First-principles data

Within GGA-PBE, a N-on-C substitution (site 4 of 5) in C5Si4Sn (R3m) (1 out of 15) is found to have a length of lattice vector a of 3.186 Å, a lattice parameter c of 39.33 Å, a mean dopant–neighbour distance over the 4 closest atoms of 1.951 Å and a volumetric strain based on volume per atom of -0.689 %. Within PBE+D3(BJ), I substituting for Se (6-fold site) in ScSbSe2Te (R3m) (1 in 14) is found to have a length of lattice vector a of 3.998 Å, a lattice parameter c of 28.76 Å, a mean dopant–neighbour distance over the 6 closest atoms of 3.143 Å and a volumetric strain based on volume per atom of 1.213 %. A Ge-on-In substitution (site 2 of 4) in AlGaIn2N4 (P3m1) (1 out of 12) was studied in GGA-PBEsol, where its length of lattice vector a equals 3.319 Å, its lattice parameter c equals 21.79 Å, its mean dopant–neighbour distance over the 4 closest atoms equals 1.889 Å and its volumetric strain based on volume per atom equals -0.929 %. Pb substituting for Tl (site 1 of 2) in Cs2Tl2Cl3F3 (R3m) (1 in 6) was studied in GGA-PBE, where its length of lattice vector a equals 7.441 Å, its lattice parameter c equals 18.34 Å, its mean dopant–neighbour distance over the 3 closest atoms equals 2.670 Å and its volumetric strain based on volume per atom equals 0.246 %. Hf3Ru3BiAs2 (P3) was studied in GGA-PBEsol, where its length of lattice vector a equals 6.719 Å and its lattice parameter c equals 3.917 Å. FeGaLuO4 (Cm) was studied in GGA-PBE, where its length of lattice vector a equals 5.927 Å, its lattice constant b equals 3.421 Å, its lattice parameter c equals 8.743 Å, its ρ equals 7.009 g/cm³, its average distance from each atom to its closest neighbor equals 2.006 Å and its average distance d_avg from Ga to the 5 nearest atoms equals 1.972 Å. HfO8Ti2Zr (Pm) was studied in GGA-PBE, where its length of lattice vector a equals 6.238 Å, its lattice constant b equals 3.896 Å and its lattice parameter c equals 9.381 Å. Within GGA-PBEsol, a Te-on-As substitution (site 1 of 2) in As3In4P (Pmm2) (1 out of 12) is found to have a length of lattice vector a of 4.302 Å, a lattice constant b of 8.607 Å, a lattice parameter c of 6.089 Å, a mean dopant–neighbour distance over the 4 closest atoms of 2.879 Å and a volumetric strain based on volume per atom of 2.483 %. Ge2SeTe (P3m1) was studied in r2SCAN meta-GGA, where its length of lattice vector a equals 4.058 Å and its lattice parameter c equals 21.63 Å. As3In5P2 (R3m) was studied in GGA-PBE, where its length of lattice vector a equals 4.311 Å, its lattice parameter c equals 52.80 Å, its ρ equals 5.046 g/cm³, its average distance from each atom to its closest neighbor equals 2.620 Å and its minimum distance between any two atoms equals 2.586 Å. Within r2SCAN meta-GGA, a P-on-Si substitution (site 2 of 4) in C5Si4Ti (R3m) (1 out of 16) is found to have a length of lattice vector a of 3.104 Å, a lattice parameter c of 38.90 Å, a mean dopant–neighbour distance over the 4 closest atoms of 1.842 Å and a volumetric strain based on volume per atom of -0.395 %. Within GGA-PBEsol, CoSbV (F-43m) is found to have a length of lattice vector a of 5.746 Å. In experiments on CoSbV (F-43m), a = 5.803 Å.